DFT results

Calculations on ZrTa₂Fe₃ intermetallic in P4/mmm with r2SCAN+SOC yield a net magnetic moment μ of 0.39 Bohr magnetons per atom.
With AM05+U+SOC, we obtain for UPSe in P4/nmm a net magnetic moment μ of 0.50 Bohr magnetons per atom. When UPSe (I4/mmm) is measured, the saturation moment per atom is 0.3433 μB (5 K, spontaneous moment from easy-axis magnetisation).
Calculations on MgCdO2 in P4/nmm with PBE0-1/3 yield a computed lowest direct bandgap of 4.392 eV.
With r²SCAN, we obtain for CdZn2SeTe2 in P3m1 a lowest optical-branch frequency at the BZ center (negative for an imaginary mode) of 31.24 cm-1.
Calculations on La2Ga2In2O in I4/mmm with GGA-PBEsol yield an E_f of -0.85 eV/atom.
Calculations on potassium magnesium cobalt hydride (K₂MgCoH₆) in P3̄m1 with LDA (remark: doubtful: it includes the strain energy of another functional's geometry) yield an E_f of -0.37 eV/atom.
With HSE06, we obtain for Pb₂MgCdSn₂Se₆ in C2 (-0.5% biaxial strain parallel to (010)) a computed lowest direct bandgap of 0.854 eV, an energy relative to the unstrained structure of 0.457 meV atom⁻¹ and a half-trace of the in-plane stress tensor (compression negative) of -0.508 GPa.
With r²SCAN, we obtain for yttrium copper arsenide (Y₂Cu₄As₅) in I4/mmm (uniaxial [110] strain of +1.6%) a mean transverse normal strain of -0.511 %.
Calculations on ScRh₄Al₃ intermetallic in R3̄m with r2SCAN+SOC yield a computed band-gap energy of 0.00 eV.
With LDA, we obtain for fluorite-type silica (remark: doubtful: it includes the strain energy of another functional's geometry) an E_f of -2.06 eV/atom. In the lab, SiO2 (P3121) shows a formation enthalpy of -910.9 kJ/mol, or -3.147 eV/atom (298 K, Kubaschewski thermochemical tables).
With MACE-MPA-0 (machine-learned potential), we obtain for BaSrYFeO₆ in F4̄3m a mean atomic volume of 14.1 Å^3/atom.
Calculations on Ag4Au4Al in Cm (+2% biaxial strain in the (001) plane, other dimensions held) with r²SCAN yield a DOS within ~0.2 eV of E_F of 0.276 states/eV per atom, an energy relative to the unstrained structure of 10.45 meV atom⁻¹ and a half-trace of the in-plane stress tensor (compression negative) of 4.604 GPa.
With GGA-PBEsol, we obtain for Co₇Ag intermetallic in Fm3̄m an E_f of 0.24 eV/atom.
With LDA, we obtain for molybdenum mononitride in P6₃/mmc (uniaxial [11̄00] strain of +0.8%) a computed band-gap energy of 0.00 eV. As measured, unstrained MoN (hexagonal, ordered, P63mc) has a band gap of 0 eV (a metal, no gap).
With revTPSS, we obtain for Rb₂GeSe₂O₈ in R3̄m a hole effective mass (harmonic mean over directions) of 2.390 m₀.
Calculations on romarchite (tin monoxide) (+1.2% [001]/[110] shear strain) with HISS yield a computed band-gap energy of 0.47 eV. In experiments on unstrained SnO (P4/nmm), the band gap is 0.7 eV.
With PBEsol+DMFT, we obtain for ScCoSiC in Pmc2₁ a largest paramagnetic-state d-shell local moment at long times of 0.180 μ_B, a largest instantaneous d-shell moment m_inst of 1.404 μ_B and a QP mass enhancement of 1.249.
Calculations on TaSi₅C₆ in P4̄m2 with GGA-PBEsol yield a C33 of 364.4 GPa, a C44 of 128.8 GPa, a Poisson's ratio ν_H in the Hill approximation of 0.262, a longitudinal sound velocity v_l (polycrystalline) of 8.744 km/s, a speed of sound (shear waves, polycrystal) of 4.969 km/s and a Debye temperature from elastic constants of 740.1 K.
Calculations on Cu₂CdSiS₂Se₂ in C2 with LDA (remark: doubtful: it includes the strain energy of another functional's geometry) yield an E_f of -0.47 eV/atom.
Calculations on calcium zirconate in Cmcm with r²SCAN yield a hole effective mass (harmonic mean over directions) of 1.045 m₀.
Calculations on BaSrPt₂Al₃ intermetallic in Cm with SOGGA yield a computed band-gap energy of 0.00 eV.
Calculations on SnSe3 in P4/nmm with r²SCAN (remark: doubtful: it relaxed to a cell whose proportions differ from the given one's by over 8%) yield an E_f of -0.08 eV/atom.
With r2SCAN+rVV10, we obtain for C₅FeO₅ in C2/c (+1% biaxial strain parallel to (001)) a computed lowest direct bandgap of 3.878 eV.
Calculations on iron aluminum gallium silicide (Fe₆AlGaSi₄) in P6/mmm with r2SCAN+rVV10 yield a mean atomic volume of 13.3 Å^3/atom.